Computed values

compound  space group  system  method  theoretical VBM–CBM gap [eV]  observed
ε-indium monoselenide  P6̄m2, #187  -1% uniaxial strain along [0001]  HSE06+D3  1.1  unstrained InSe (P-6m2): band gap 1.31 eV (4 K, near-band-edge photoluminescence peak)
ScTiP2  R-3m  at 20 GPa  DFT-HSE06  0.0  -
cubic Al₂CNSc₆  Fm3̄m, #225  -1.2% uniaxial strain along [111]  DFT-r2SCAN  0.0  -
rhombohedral Al₄BiPSb₂  R3m, #160  -  DFT-PBEsol  0.0  -
LaAuSn  F-43m  -  DFT-HSE06  0.4  -
Al3InP2As2  Pmm2  -  r2SCANh  2.1  -
tetragonal NTiY  P4/nmm, #129  -  DFT-HSE06  0.0  -
delafossite cuprous aluminate  R3̄m, #166  -  DFT-HSE06  3.5  -
tetragonal B₂PdPt  I4̄m2, #119  at 4.5 GPa  vdW-DF-cx  0.0  -
Au5Sn  R32  +1.5% uniaxial strain along [0001], other dimensions held  TASK  0.0  unstrained Au5Sn (R32): band gap 0 eV (a metal, no gap)
tetragonal silver gallium telluride (AgGaTe₂)  I4̄2d, #122  +3.6% shear strain between [100] and [001]  DFT-PBEsol  0.2  unstrained AgGaTe2 (chalcopyrite, I-42d): band gap 1.32 eV (300 K)
ilmenite-type zinc metagermanate  R3̄, #148  -  DD-RSH-CAM  6.0  -
orthorhombic Ge₂MgSe₂Te  Immm, #71  -  HISS+SOC  0.6  -
orthorhombic Al₃AsPSb  Imm2, #44  -  DFT-HSE06  1.7  -
orthorhombic ordered Cd₀.₂₅Zn₀.₇₅S  Amm2, #38  +1.6% biaxial strain in the (001) plane  B3LYP  3.1  Cd0.25Zn0.75S (alloy, P63mc): band gap 3.2 eV (film, optical absorption)
orthorhombic AgLaO₃  Ama2, #40  -  revPBE0  3.6  -